Simulation summary

Ca4As2HBr (No. 166) by DFT (r2SCAN) → elastic Debye temperature 267.5 K
hexagonal tungsten(VI) oxide (No. 191), +1.12% shear strain between [1-100] and [0001] by GW (G0W0@PBEsol) → theoretical band gap 1.35 eV [experiment: WO3 (P6/mmm): band gap = 2.81 eV (nanostructure, UV-vis diffuse reflectance)]
CuPt6Sb (No. 123), P4/mmm order with 33% unlike pairs by BLYP → density of states within about 0.4 eV of the Fermi level 0.735 states/eV per atom
TlC4O2F2 (No. 2), +1.5% uniaxial strain along [010] by DFT (r2SCAN) → lattice constant a 3.632 Å, lattice constant b 6.885 Å, lattice constant c 10.15 Å, density 4.436 g/cm³, mean distance to the nearest neighbour 1.484 Å, shortest distance from Tl to its first shell of neighbours 2.785 Å [experiment: TlC4O2F2 (P-1): a = 3.718, b = 6.76, c = 10.202 Å (293 K, X-ray diffraction, on the paper's own axes)]